NbVMo₂ (P4/mmm) by HSE => Debye temperature from elastic constants 356.1 K
Rb₂BiSbO₄ (C2), uniaxial [100] strain of +1.5% by HSE => calculated minimum direct band gap 2.998 eV
Au₄Cu₂Ga (I4/mmm) by HSE => average DOS within approximately ±0.2 eV of the Fermi level 0.229 states/eV per atom
K3ZnF6 (P-1), +3% biaxial strain in the (001) plane, other dimensions held by GGA-PBEsol => softest optical mode frequency at q = 0 (negative if unstable) 39.55 cm^-1
PbRu2O6 (P-31m) by PBEsol+SOC => calculated band-gap energy 0.00 eV
Hf₁₀PbSi (C2/m) by r²SCAN => softest optical mode frequency at q = 0 (negative if unstable) 41.42 cm^-1
BeZnGe₂As₄ (I4̄), uniaxial [110] strain of -1% by HSE => cell parameter a 5.512 angstrom, lattice parameter c 11.11 angstrom, theoretical density 5.113 g cm⁻³, mean nearest-neighbour distance 2.330 angstrom, d_min(As–first shell) 2.263 angstrom, maximum first-shell bond length around arsenic 2.451 angstrom
LaAgPt₂Al₂ (Cccm) by HSE => softest optical mode frequency at q = 0 (negative if unstable) 10.17 cm^-1
InSnF5 (Immm) by r²SCAN (remark: doubtful) => directional harmonic mean hole mass ⟨1/m_h*⟩⁻¹ 1.945 m_e
ReRh₂ (Cmcm) by r²SCAN (remark: without LO-TO splitting) => top zone-centre optical mode 259 cm^-1
Ca2As2O7 (P-1) by r²SCAN (remark: doubtful: two programs disagree under PBEsol) => calculated minimum direct band gap 4.447 eV
TaW₃Ni₂ (Fmm2) by SevenNet-l3i5 (machine-learned potential) => cell volume per atom 14.6 Å³ per atom
mercury(II) cyanamide (HgCN₂) (P2₁/c) by HSE => calculated band-gap energy 2.99 eV
BAl₃P₃As (Pmm2) by PET-OMat-S (machine-learned potential) => E_form -0.34 eV per atom
Ca₃SiO (Imma), uniaxial [010] strain of -2.4% by HSE => cell volume per atom 20.5 Å³ per atom [measured: unstrained Ca3SiO (Pnma): volume 20.98 Å³/atom (diffraction)]
Cs₂Rb₆TeSe₃ (Fmm2) by r²SCAN => directional harmonic mean hole mass ⟨1/m_h*⟩⁻¹ 2.317 m_e, largest normal-mode wavenumber at the simulation cell's Brillouin-zone center 101.8 cm^-1, formation energy referenced to the P4̄m2 phases of CsRb₃Te₂ and CsRb₃Se₂ 4.868 meV/atom
CdZn₃O₄ (R3m), (112̄0) biaxial strain, ε = -2.4% by r²SCAN (remark: doubtful: two programs disagree under PBEsol) => strain energy per atom 8.362 meV/atom
RbIrS₂ (R3̄m) by PET-MAD-S 1.6+D3(BJ) (machine-learned potential) (remark: without LO-TO splitting) => top zone-centre optical mode 337 cm^-1
Ta₃Nb₃Ru₂ (I4mm) by r²SCAN => average DOS within approximately ±0.4 eV of the Fermi level 0.575 states/eV per atom, largest normal-mode wavenumber at the simulation cell's Brillouin-zone center 239.7 cm^-1, formation energy referenced to the P4/mmm phases of Ta₃Ru and Nb₃Ru 11.17 meV/atom
NbW4Mo (C2/m) by AM05 => average DOS within approximately ±0.2 eV of the Fermi level 0.403 states/eV per atom
Pd₆Au₂Zn₃Cd (I4mm) by r²SCAN+rVV10 => cell volume per atom 15.0 Å³ per atom
In₂BN₂As (P3m1) by PET-OMat-S (machine-learned potential) (remark: without LO-TO splitting) => top zone-centre optical mode 1108 cm^-1
HfThCl₈ (I4̄m2), (110) biaxial strain, ε = +0.5% by r²SCAN => strain energy per atom 0.218 meV/atom, mean in-plane stress (negative in compression) 0.272 GPa
In₃GaSb₄ (P4̄m2) by mTASK (remark: doubtful: the gap is so narrow that the bands may be inverted) => directional harmonic mean hole mass ⟨1/m_h*⟩⁻¹ 0.041 m_e